{"formula": "Sn5Ge5Si2", "sg": "#8", "xc": "PBEsol", "V/N [Å³/atom]": 27}
{"formula": "Mo2WSi6", "sg": "#21", "case": "+0.75% biaxial strain in the (010) plane", "xc": "SevenNet-0 (machine-learned potential)", "V/N [Å³/atom]": 14}
{"formula": "NaPt3B", "sg": "P6/mmm", "xc": "LAK", "V/N [Å³/atom]": 15, "lab value": "volume 14.67 Å³/atom (diffraction)"}
{"formula": "zinc arsenide", "sg": "#137", "xc": "PBEsol", "V/N [Å³/atom]": 20, "lab value": "volume 20.33 Å³/atom (diffraction)"}
{"formula": "4H-tin(IV) sulfide", "sg": "#186", "xc": "PET-OMat-S+D3(BJ) (machine-learned potential)", "V/N [Å³/atom]": 23}
{"formula": "GaInN2", "sg": "#123", "case": "at 5 GPa", "xc": "PBEsol+D3(BJ)", "V/N [Å³/atom]": 11}
{"formula": "distrontium iridium tetroxide", "sg": "#139", "xc": "PBE", "V/N [Å³/atom]": 14, "lab value": "Sr2IrO4 (I41/acd): volume 13.89 Å³/atom (diffraction)"}
{"formula": "MoGeSi", "sg": "#107", "case": "+2% biaxial strain in the (001) plane", "xc": "PBEsol", "V/N [Å³/atom]": 15}
{"formula": "YInGa2O6", "sg": "Cm", "xc": "SevenNet-l3i5 (machine-learned potential)", "V/N [Å³/atom]": 13}
{"formula": "ScLiS2", "sg": "#166", "case": "-1% biaxial strain in the (0001) plane", "xc": "PBE+D3(BJ)-ATM", "V/N [Å³/atom]": 17}
{"formula": "cubic strontium fluoride", "sg": "#225", "xc": "r2SCAN", "V/N [Å³/atom]": 16, "lab value": "volume 15.54 Å³/atom (diffraction)"}
{"formula": "AlGaN2", "sg": "#156", "case": "+1% biaxial strain in the (0001) plane", "xc": "PBE", "V/N [Å³/atom]": 11}
{"formula": "AlGaO3", "sg": "#155", "xc": "SevenNet-0 (machine-learned potential)", "V/N [Å³/atom]": 9}
{"formula": "NiPdGeSi", "sg": "#11", "case": "+3% biaxial strain in the (001) plane", "xc": "CHGNet 0.3.0 (machine-learned potential)", "V/N [Å³/atom]": 15}
{"formula": "cubic perovskite BiAlO3", "sg": "Pm-3m", "xc": "LDA", "V/N [Å³/atom]": 10}
{"formula": "Mg3Hg2S4Se", "sg": "#160", "case": "+1% biaxial strain in the (0001) plane", "xc": "SevenNet-0 (machine-learned potential)", "V/N [Å³/atom]": 26}